Calculations on Ti2PtNiGe2 [R3m] (+1% uniaxial deformation along [0001]) with r2SCAN yield an E(ε) − E(0) of 1.171 meV per atom and an axial stress under uniaxial loading (tensile positive) of 2.308 GPa.
Experimentally, unstrained HgSe (F-43m) has a band gap of 0.0 eV (zero-gap material). With r2SCAN, we obtain for cinnabar-type HgSe [P3_121] (keeping the CdSe lattice) a theoretical band gap of 0.93 eV.
With PBEsol, we obtain for GaPSSe3 [P1] a reciprocal of the direction-averaged inverse hole effective mass of 0.592 m_e, a Hill shear modulus of 14.75 GPa, a Hill Young's modulus EH of 36.19 GPa, a Poisson's ratio νH in the Hill approximation of 0.227 and a polycrystalline longitudinal elastic wave velocity vl of 3.165 km/s.
With AM05+U, we obtain for CdZn2In2O6 [R3m] a me* of 0.16 m_e.
Calculations on BaCa2PBi [P4mm] with r2SCAN (remark: doubtful) yield a reciprocal of the direction-averaged inverse hole effective mass of 0.906 m_e.
When unstrained CrSi2 (P6422) is measured, the highest zone-centre phonon is 456 cm⁻¹ (single crystal, 295 K, circularly polarised Raman). Calculations on CrSi2 [Fddd] (+3% biaxial strain parallel to (001)) with PBEsol (remark: without LO-TO splitting) yield a maximum zone-center phonon frequency (no LO-TO splitting) of 506 1/cm.
Calculations on Sr2LaAgF8 [I4/mmm] with TASK yield a me* of 0.99 m_e.
Calculations on Mo2Sn2PtS10 [P-3m1] with PBEsol (remark: doubtful: it includes the strain energy of another functional's geometry) yield a formation energy of -0.45 eV atom⁻¹.
With optB88-vdW, we obtain for WMo7 [I4/mmm] a theoretical band gap of 0.00 eV.
With DD-r2SCANH, we obtain for KTlPb2Br6 [R3] (on the lattice of KTlSn2Br6) a theoretical smallest valence-to-conduction band gap at the same k-point of 4.319 eV.
Calculations on Pb2CdI6 [P-31m] (pressurized to 1.5 GPa) with LDA yield a theoretical smallest valence-to-conduction band gap at the same k-point of 2.310 eV.
Calculations on TaV2C [Cmcm] with SevenNet-l3i5 (machine-learned potential) yield a Hill shear modulus of 67.92 GPa, a Hill Young's modulus EH of 186.1 GPa, a Poisson's ratio νH in the Hill approximation of 0.370, a polycrystalline longitudinal elastic wave velocity vl of 5.618 km/s, a vt (polycrystal) of 2.554 km/s and a Debye temperature (elastic) of 377.0 K.
With PBEsol, we obtain for LaNiCuGa [R3m] (uniaxial strain ∥ [1-100]: +3%, transverse dimensions constant) a wavenumber of the lowest-lying optical phonon at the Brillouin zone centre (negative if imaginary) of 81.66 1/cm.
Calculations on CdSiP2 [I-42d] with PET-OMat-S (machine-learned potential) yield an average volume per atom of 21.7 Å3/atom.
With r2SCAN, we obtain for CoAuSn2 [P-3m1] a formation energy of -0.04 eV atom⁻¹.
Calculations on Ag2AsGaO4 [P-3m1] with WC yield a theoretical band gap of 0.43 eV.
With PET-OMat-S (machine-learned potential), we obtain for MgLu2C2 [P-3m1] (remark: without LO-TO splitting) a maximum zone-center phonon frequency (no LO-TO splitting) of 446 1/cm.
With rigid-ion Morse (force field), we obtain for SrZrGe2O7 [C2] (remark: without LO-TO splitting) a maximum zone-center phonon frequency (no LO-TO splitting) of 941 1/cm.
Calculations on Ti2MoNi [P4/mmm] with PET-OMat-S (machine-learned potential) (remark: without LO-TO splitting) yield a maximum zone-center phonon frequency (no LO-TO splitting) of 295 1/cm.
Experimentally, MgZn2O3 (alloy, P63mc) has a band gap of 3.99 eV (film, optical transmission). With GW (G0W0 from r2SCAN), we obtain for MgZn2O3 [I4/mmm] (pressurized to 4.5 GPa) a theoretical smallest valence-to-conduction band gap at the same k-point of 4.886 eV.
With r2SCAN, we obtain for Y4Hf3ZrPb4 [C2/m] (keeping the Y4Hf3ZrSb4 lattice) a DOS within ~0.4 eV of EF of 1.040 states/eV per atom.
Calculations on BaHfP2 [R-3m] with r2SCAN yield an average volume per atom of 24.6 Å3/atom.
With HSE06, we obtain for ZrAgZn [P-6m2] a DOS within ~0.4 eV of EF of 0.433 states/eV per atom.
With SevenNet-l3i5 (machine-learned potential), we obtain for BaAg2SiS2Te2 [C2] (+0.8% biaxial strain parallel to (001)) an average volume per atom of 28.5 Å3/atom.